First-principles data

We ran SevenNet-0 (machine-learned potential) on CsPbI2Br (P4/mmm) and found that its volume is 49.3 Å³ per atom. In the lab, CsPbI2Br (P21/m) shows a volume of 48.16 Å³/atom (295 K, diffraction). We ran r2SCAN on neutral magnesium on the zinc site (Mg(Zn)) in ordered Mg0.5Zn0.5F2 (Cmmm) (relative to the pure elements, supercell of 24 atoms) (remark: doubtful: it includes the strain energy of another functional's geometry) and found that its E_form is -3.92 eV. We ran r2SCAN on Si5C3SnGe (Cm) and found that its E_f is 0.25 eV atom⁻¹. We ran LDA on the (110) surface of IrNi2Au (Pmmm) (8.7 Å film) (remark: doubtful: it includes the strain energy of another functional's geometry) and found that its surface energy is 2.43 J/m2. We ran r²SCAN+rVV10 on KRbSeBr6 (I-4m2) and found that its volume is 31.4 Å³ per atom. We ran PBE on SiO2(110) (C222_1) (13.0 Å slab) (remark: doubtful: it includes the strain energy of another functional's geometry) and found that its surface energy is 1.81 J/m2. Experimentally, SiO2 (phase not stated) has a mean surface energy of 0.3 J/m². When ZnCdRh4O8 (F-43m) is calculated with LDA, the effective mass of electrons is 0.77 m_e. We ran optB88-vdW on the (001) face of frohbergite (FeTe2) (3.8 Å slab) (remark: doubtful: it includes the strain energy of another functional's geometry) and found that its surface energy is 0.84 J/m2. When a neutral oxygen-site vacancy (V(O)) (site 3 of 12) in ScAlGa6O12 (P1) (calculated in a cell of 40 atoms) is calculated with RPBE, the calculated width of the largest electronic gap close to EF is 2.495 eV and the calculated highest occupied to lowest unoccupied eigenvalue gap is 2.495 eV. We ran PBE+D3(BJ) on a two-dimensional (2D) nanosheet of MoSSe (P6_3mc) (2-layer-thick film) and found that its cleaving energy is 0.61 J/m2. When TeSe3 (Im-3m) is calculated with PBE+D3, the volume is 24.8 Å³ per atom. We ran LDA on the (111) surface of NiCu2 (Fm-3m) (9.5 Å film) and found that its work function φ is 5.45 eV.